According to Boltzmann equation in the hybrid HSE06, CuGaSi2As4 (space group I-4) (temperature: 300) has a mean lattice thermal conductivity in HSE06 at 300 K of 25.4 W/(m K), a lattice thermal conductivity in its worst direction at 300 K by the Boltzmann equation in HSE06 of 24.09 W/(m K), a ratio of the best direction's lattice thermal conductivity to the worst's at 300 K by the Boltzmann equation in HSE06 of 1.08, a mean width of the phonons, as a share of their frequency, at 300 K by the Boltzmann equation in HSE06 of 0.47 % and a share of the lattice thermal conductivity that is tunnelling between modes at 300 K by the Boltzmann equation in HSE06 of 0.31 %. According to Boltzmann equation in the hybrid HSE06, cubic ordered In0.25Al0.75N (space group #215) (temperature: 300) has a mean lattice thermal conductivity in HSE06 at 300 K of 103.0 W/(m K), a lattice thermal conductivity in its worst direction at 300 K by the Boltzmann equation in HSE06 of 103.14 W/(m K), a ratio of the best direction's lattice thermal conductivity to the worst's at 300 K by the Boltzmann equation in HSE06 of 1.00, a mean width of the phonons, as a share of their frequency, at 300 K by the Boltzmann equation in HSE06 of 0.20 % and a share of the lattice thermal conductivity that is tunnelling between modes at 300 K by the Boltzmann equation in HSE06 of 1.00 %. According to Boltzmann equation in the hybrid HSE06, hexagonal CaMgSn3O8 (space group #186) (temperature: 300) has a mean lattice thermal conductivity in HSE06 at 300 K of 10.3 W/(m K), a lattice thermal conductivity in its worst direction at 300 K by the Boltzmann equation in HSE06 of 6.29 W/(m K), a ratio of the best direction's lattice thermal conductivity to the worst's at 300 K by the Boltzmann equation in HSE06 of 1.97, a mean width of the phonons, as a share of their frequency, at 300 K by the Boltzmann equation in HSE06 of 1.33 % and a share of the lattice thermal conductivity that is tunnelling between modes at 300 K by the Boltzmann equation in HSE06 of 3.69 %. According to Boltzmann equation in the hybrid HSE06, calcite-type ScBO3 (space group #167) (temperature: 300) has a mean lattice thermal conductivity in HSE06 at 300 K of 18.5 W/(m K), a lattice thermal conductivity in its worst direction at 300 K by the Boltzmann equation in HSE06 of 17.74 W/(m K), a ratio of the best direction's lattice thermal conductivity to the worst's at 300 K by the Boltzmann equation in HSE06 of 1.06, a mean width of the phonons, as a share of their frequency, at 300 K by the Boltzmann equation in HSE06 of 1.08 % and a share of the lattice thermal conductivity that is tunnelling between modes at 300 K by the Boltzmann equation in HSE06 of 2.17 %. In experiments on it, the thermal conductivity is 23 W/(m K) (along c, 300 K, absolute steady-state longitudinal heat flow). At the Boltzmann equation in the hybrid HSE06 level, Cd2PI (space group I-42d) (temperature: 300) shows a mean lattice thermal conductivity in HSE06 at 300 K of 0.56 W/(m K), a lattice thermal conductivity in its worst direction at 300 K by the Boltzmann equation in HSE06 of 0.52 W/(m K), a ratio of the best direction's lattice thermal conductivity to the worst's at 300 K by the Boltzmann equation in HSE06 of 1.19, a mean width of the phonons, as a share of their frequency, at 300 K by the Boltzmann equation in HSE06 of 7.01 % and a share of the lattice thermal conductivity that is tunnelling between modes at 300 K by the Boltzmann equation in HSE06 of 23.62 %. According to Boltzmann equation in the hybrid HSE06, chalcopyrite BeGeAs2 (temperature: 300) has a mean lattice thermal conductivity in HSE06 at 300 K of 49.5 W/(m K), a lattice thermal conductivity in its worst direction at 300 K by the Boltzmann equation in HSE06 of 48.48 W/(m K), a ratio of the best direction's lattice thermal conductivity to the worst's at 300 K by the Boltzmann equation in HSE06 of 1.03, a mean width of the phonons, as a share of their frequency, at 300 K by the Boltzmann equation in HSE06 of 0.23 % and a share of the lattice thermal conductivity that is tunnelling between modes at 300 K by the Boltzmann equation in HSE06 of 0.29 %. At the Boltzmann equation in the hybrid HSE06 level, orthorhombic Mg5Ge2N6 (space group #51) (temperature: 300) shows a mean lattice thermal conductivity in HSE06 at 300 K of 14.0 W/(m K), a lattice thermal conductivity in its worst direction at 300 K by the Boltzmann equation in HSE06 of 7.23 W/(m K), a ratio of the best direction's lattice thermal conductivity to the worst's at 300 K by the Boltzmann equation in HSE06 of 3.80, a mean width of the phonons, as a share of their frequency, at 300 K by the Boltzmann equation in HSE06 of 0.94 % and a share of the lattice thermal conductivity that is tunnelling between modes at 300 K by the Boltzmann equation in HSE06 of 4.08 %. At the Boltzmann equation in the hybrid HSE06 level, hexagonal LaZnGa2AlP4O (space group #186) (temperature: 300) shows a mean lattice thermal conductivity in HSE06 at 300 K of 13.3 W/(m K), a lattice thermal conductivity in its worst direction at 300 K by the Boltzmann equation in HSE06 of 8.65 W/(m K), a ratio of the best direction's lattice thermal conductivity to the worst's at 300 K by the Boltzmann equation in HSE06 of 1.81, a mean width of the phonons, as a share of their frequency, at 300 K by the Boltzmann equation in HSE06 of 1.06 % and a share of the lattice thermal conductivity that is tunnelling between modes at 300 K by the Boltzmann equation in HSE06 of 0.78 %.